When WPt2 (Immm, no. 71) is calculated with DFT (r2SCAN), the electronic DOS in a window of about ±0.2 eV centered on the Fermi energy is 0.535 states/eV per atom and the average band velocity magnitude at EF is 5.834 10⁵ m/s.

When MnCo7 (P4/mmm) is calculated with DFT (r2SCAN) (remark: doubtful), the maximum zone-centre vibrational frequency of the computational cell is 311.9 cm-1.

We ran DFT (PBEsol) on SrIn2H2 (P-3m1, no. 164) and found that its Hill-averaged Poisson ratio is 0.207, its isotropic aggregate VP is 3.725 km s⁻¹, its shear sound speed (polycrystalline) is 2.263 km s⁻¹ and its Debye temperature derived from elastic moduli is 280.3 K.

In experiments on unstrained HgSe (F-43m), the volume is 27.98 Å³/atom (diffraction). We ran MACE-MPA-0+D3(BJ) (machine-learned potential) on cinnabar-type HgSe (under biaxial strain of +1.5% in the (11-20) plane) and found that its mean atomic volume is 26.8 Å³ per atom.

We ran DFT (PBEsol) on Mo2InSn3 (Fmm2, no. 42) and found that its electronic DOS in a window of about ±0.2 eV centered on the Fermi energy is 0.609 states/eV per atom, its Voigt–Reuss–Hill shear modulus is 69.08 GPa, its Hill-averaged Young's modulus is 174.5 GPa, its Hill-averaged Poisson ratio is 0.263, its isotropic aggregate VP is 4.895 km s⁻¹ and its shear sound speed (polycrystalline) is 2.775 km s⁻¹.

When MoO2 (R3m, no. 160) is calculated with HSE06+D3(BJ), the calculated VBM–CBM gap is 1.14 eV.

When Nb2Cr3Mo (R-3m, no. 166) (under biaxial strain of -0.5% in the (0001) plane) is calculated with DFT (PBEsol), the minimum optical phonon frequency ω_min at the Γ point (imaginary modes negative) is 157.8 cm-1.

We ran DFT (PBEsol) on La2AlGaO6 (R-3, no. 148) and found that its electron effective mass m* is 1.48 mₑ.

When Mo2ZnC (P-6m2, no. 187) is calculated with DFT (PBEsol), the enthalpy of formation is 0.02 eV/atom.

When MnRuBi4 (P2/m, no. 10) is calculated with MACE-MPA-0 (machine-learned potential) (remark: not the ground state), the minimum optical phonon frequency ω_min at the Γ point (imaginary modes negative) is 53.59 cm-1.

Experiment gives Ta2O5 (phase not stated) an electronic permittivity of 4.84 (from refractive index squared) and a refractive index of 2.24 (single crystal, at 514.5 nm). When B-Ta2O5 (C2/c) is calculated with DFT (PBEsol), the minimum optical phonon frequency ω_min at the Γ point (imaginary modes negative) is 82.26 cm-1, the average electronic part of the relative permittivity is 5.664 and the mean long-wavelength refractive index is 2.380.

We ran PET-OMat-S (machine-learned potential) on CaLaPd2As2 (P-3m1, no. 164) ([11-20] axis strained uniaxially by +2.4%) (remark: without LO-TO splitting) and found that its highest Γ-point phonon frequency is 204 cm-1.